DFT results

Task: estimate the HSE result for spinel ZnCr2S4 in Fd-3m.
Answer: theoretical energy band gap 1.69 eV

Q: What does GGA-PBE give for a (101) thin film of AgIn2 (about 9 Å thick, with Mg for the outermost In) (remark: doubtful)?
A: The DOS within ~0.2 eV of EF is 0.346 states/eV per atom.

Q: What does GGA-PBE give for neutral H_{i} in KTiO3 in Pmm2, #25 (30-atom cell, from the pure elements)?
A: The formation energy E_f is -2.02 eV.

Task: estimate the GGA-PBEsol result for HfTi3Si8 in C222, #21.
Answer: DOS within ~0.4 eV of EF 0.331 states/eV per atom

Task: estimate the GGA-PBE result for a (100)-oriented HfWO4 surface in I-4m2, #119 (8.1 Å film).
Answer: surface energy σ 0.88 J/m2

Task: estimate the rev-vdW-DF2 result for a freestanding sheet of SnPtS2Se2 in P2/m, #10 (2 layers).
Answer: ionization potential 5.63 eV

Task: estimate the GGA-PBE result for Nb_{Zr} (site 2 of 2) in HfZr3O8 in P-4m2, #115 (1 in 12).
Answer: cell spin magnetic moment 1 μ_B

Q: What does AM05 give for Hf6W6Bi3Sb in R3, #146 (remark: doubtful: it includes the strain energy of another functional's geometry)?
A: The ΔHf is 0.25 eV per atom.

Q: What does GGA-PBE give for a (10-10)-oriented Ir2AlSi2 surface in P-3m1, #164 (10.7 Å film) (remark: doubtful: it includes the strain energy of another functional's geometry)?
A: The surface energy σ is 1.74 J/m2.

Task: estimate the optB88-vdW result for neutral V_{Ba} in BaPtSi3 in I4mm, #107 (25-atom cell).
Answer: DOS within ~0.4 eV of EF 0.351 states/eV per atom

Task: estimate the LDA result for Sn substituting for Ge (site 1 of 4) in NbMoGe4 in Pmc21 (6.25% Sn).
Answer: DOS within ~0.4 eV of EF 0.388 states/eV per atom

Task: estimate the GGA-PBE result for HfZrTi2W8 in P3m1, #156.
Answer: DOS within ~0.4 eV of EF 0.583 states/eV per atom, G_VRH 83.06 GPa, VRH Young's modulus 220.7 GPa, elastic stiffness coefficient c11 346.5 GPa, elastic stiffness coefficient c12 153.0 GPa and elastic stiffness coefficient c13 149.2 GPa

Q: What does LDA give for a (100)-oriented La3Sn7 surface in Cmmm, #65 (6.8 Å film)?
A: The average nearest-neighbour interatomic distance is 3.151 Å, the film thickness t from the outermost nuclear positions is 4.817 Å and the min. internuclear distance is 2.869 Å.

Q: What does PET-OMat-S+D3(BJ) (machine-learned potential) give for H2P2ZrO6 in P-3m1, #164?
A: The V/N is 12.6 Å^3/atom.
Measurements on it find a volume of 12.89 Å³/atom (diffraction).

Q: What does GGA-PBEsol give for a (010)-oriented PtNiGe2 surface in Pmc21, #26 (17.9 Å film)?
A: The theoretical energy band gap is 0.00 eV.

Task: estimate the HSEsol result for a (11-20)-oriented Si2GeSn surface in P3m1, #156 (10.3 Å film, hydrogen-capped).
Answer: ionization potential 4.91 eV

Q: What does SCAN give for the (11-20) surface of Al3As2Sb in P3m1 (10.3 Å film) (remark: doubtful: it includes the strain energy of another functional's geometry)?
A: The surface energy σ is 0.73 J/m2.

Q: What does GGA-PBEsol give for a neutral N vacancy (next to 1 Al, 2 Ga and 1 Sc) in ScGaAl2N4 in Pm (32-atom cell)?
A: The cell spin magnetic moment is 0.923 μ_B and the largest atomic spin magnetic moment is 0.076 μ_B.

Task: estimate the GGA-PBEsol result for As_{Se} (10-fold site) in a sheet of PdTa2S4Se2 (25% As).
Answer: vertical distance between the top and bottom atoms 3.974 Å, mean distance between the dopant and its 10 nearest neighbours 2.944 Å and per-atom area change ΔA/A0 0.086 %

Task: estimate the r²SCAN+D3(BJ) result for MgBiSbO6 in P42nm, #102.
Answer: electron effective mass m* 0.25 mₑ

Q: What does r²SCAN+rVV10 give for Al5BN6 in P-62m (remark: doubtful: the cell and its end members may not have kept one structure)?
A: The energy of mixing ΔE_mix (reference states: BN and AlN, both in space group P-6m2) is 135.4 meV/atom.

Q: What does r²SCAN give for the (010) surface of Sb4Se3Te3 in C2/m (8.3 Å film)?
A: The electron affinity χ is 4.03 eV.

Q: What does PBE0@PBE give for the (11-20) surface of wurtzite CdTe in P63mc (11.5 Å film)?
A: The electron affinity χ is 3.37 eV.
Measurements on CdTe (F-43m) find an electron affinity of 4.28 eV (p-type).

Task: estimate the RPBE result for a (100)-oriented Au3Bi surface in Pmmn, #59 (7.0 Å film) (remark: doubtful: it includes the strain energy of another functional's geometry).
Answer: surface energy σ 0.51 J/m2

Task: estimate the GGA-PBE result for ZnCdHg2S3Se in Pmm2, #25.
Answer: density ρ 6.085 g/cm^3, average nearest-neighbour interatomic distance 2.495 Å, lattice constant a 4.159 Å, unit-cell edge length b 8.377 Å, c-axis lattice parameter 5.907 Å and average bond length from Cd to its 4 closest atoms 2.617 Å

Task: estimate the LDA result for In4Se3S in Pm-3m.
Answer: V/N 23.4 Å^3/atom

Q: What does MACE-MPA-0 (machine-learned potential) give for Ag_{Cr} in a sheet of CrSiTe3 (1 in 6)?
A: The substitution energy E_sub is 0.74 eV.

Q: What does PBE0 give for a (001)-oriented cubic ScN surface (6.8 Å film)?
A: The electron affinity χ is 2.49 eV.

Q: What does r²SCAN give for β-Li2SO4 in P21/c, #14 (remark: doubtful)?
A: The directional harmonic mean hole mass ⟨1/mh*⟩⁻¹ is 6.556 mₑ.

Task: estimate the PBEsol+D3(BJ) result for a sheet of CdHgPCl in R3m (3 layers).
Answer: theoretical energy band gap 0.00 eV

Task: estimate the r²SCAN+SOC result for a (010)-oriented W5Mo surface in Cmmm, #65 (6.8 Å film).
Answer: DOS within ~0.2 eV of EF 0.833 states/eV per atom

Task: estimate the r²SCAN+rVV10 result for a neutral Y vacancy in YIr2Si2 in I4/mmm (25-atom cell).
Answer: DOS within ~0.4 eV of EF 0.312 states/eV per atom